formula & space group & case & functional & remark & result & observed \\
\hline
Mo1 O7 Se1 Zn2 & #4 & - & Boltzmann equation in r2SCAN & - & ratio of coherence conductivity κ$_c$ to total lattice thermal conductivity κ$_L$ at room temperature (BTE with the r2SCAN functional) 32.79 %; κ$_L$,max/κ$_L$,min (r2SCAN, 300 K) 1.32; κ$_{lat}$ along the lowest-conductivity axis (T = 300 K, r²SCAN) 1.07 W/(m K); r2SCAN average phonon linewidth-to-frequency ratio at room temperature 5.0 %; κ$_l$,avg (300 K, phonon BTE, r2SCAN) 1.19 W/(m K) & - \\
wadeite-type potassium tetrasilicate & - & - & r2SCAN+rVV10 & - & bulk modulus 105 GPa & - \\
Ca7 N6 Si1 & #60 & - & hybrid DFT (HSE06) & - & theoretical electronic band gap 2.88 eV & - \\
Se1 Te4 Zn5 & #156 & - & G0W0@r2SCAN (with r2SCAN's spin-orbit coupling added) & - & theoretical smallest direct gap from G0W0 with spin-orbit coupling 1.47 eV; theoretical G₀W₀+SOC gap difference E$_g$(direct) − E$_g$(fundamental) 0.00 eV & - \\
rock salt strontium polonide & - & - & r2SCAN+rVV10 & - & density 6.23 g/cm3; energy above the convex hull of competing phases -368 meV per atom; cohesive energy E$_c$ 3.96 eV/atom & density = 6.3 g/cm³ (halite type) \\
scheelite-type YVO4 & I41/a & (112) surface & DFT (r2SCAN) & - & surface formation energy 1.03 J m-2 & - \\
Cd3 S1 Se2 & #9 & - & AMSET without the carriers' screening of phonons (r2SCAN's bands fitted to HSE06's, with spin-orbit coupling) & - & hole mobility at room temperature (AMSET) 24 cm²/Vs; maximum p-type power factor at room temperature from AMSET 5.4 μW/(cm K²); AMSET-predicted Seebeck coefficient α at n$_h$ = 10¹⁹ cm⁻³ and T = 300 K 313 μV/K; peak p-type ZT at room temperature with an assumed lattice thermal conductivity 0.14; second-best-axis μ$_p$ at room temperature computed with AMSET 22 cm²/Vs; intrinsic hole–polar-phonon scattering rate at room temperature 80.6 per ps & - \\
O4 Y2 & #12 & temperature: 300 & self-consistent phonons (a learned potential corrected by r2SCAN+rVV10, on DFT's structure as the potential relaxed it when warm) & - & static ω$_{min}$ in the supercell (SCPH, r2SCAN-corrected ML potential, T = 300 K) 76 cm-1; static frequency of the softest cell-doubling mode at room temperature (SCPH, r2SCAN-corrected potential) 81 cm-1; static frequency of the lowest-lying zone-centre optic mode at room temperature by SCPH with an interatomic potential corrected to the r2SCAN level 133 cm-1; SCPH anharmonicity parameter σ at room temperature with quantum nuclear motion, using an interatomic potential corrected to the r2SCAN level 0.22; volume at room temperature from SCPH with an r2SCAN-corrected machine-learned potential 12.86 Å³ per atom; vibrational free energy at room temperature from SCPH with an r2SCAN-corrected potential 39.6 meV per atom & O4 Y2 (P21/c): volume = 17.16 Å³/atom (diffraction) \\
Mo6FeNi3N2 & P21 & gap: HSE06 & an index that was given by hand & with an index that was given by hand & mask's best-focus shift between two pitches 5.4 nm; thickness for OD 3 at 193 nm 48 nm; photomask dense-line image contrast 96.2 %; film refractive index at 193 nm 2.20; imaginary refractive index k of the film at 193 nm 2.18 & - \\
Hg2CdTe3 & Cc & - & r2SCAN+rVV10 & - & density 7.15 g/cm3; energy above the convex hull of competing phases 4 meV per atom; cohesive energy E$_c$ 2.00 eV/atom & - \\
Ag1 Ba1 Mg4(001) surface & #51 & - & DFT (r2SCAN) & - & surface formation energy 0.53 J m-2 & - \\
Ca1 Cu2 O2 & #141 & - & harmonic phonons in HSE06 (as a correction to r2SCAN's) & - & maximum HSE06 phonon frequency at Γ (no NAC) 627 cm-1; frequency of the most unstable phonon mode in HSE06 (negative, or 0 if all modes are stable) -107 cm-1; lowest zone-center optical phonon frequency (HSE06, imaginary shown as negative) 16 cm-1; HSE06 frequency of the softest primitive-cell-doubling mode (negative values denote imaginary frequencies) -106.9 cm-1; upper limit of the phonon spectrum calculated with HSE06 679 cm-1 & - \\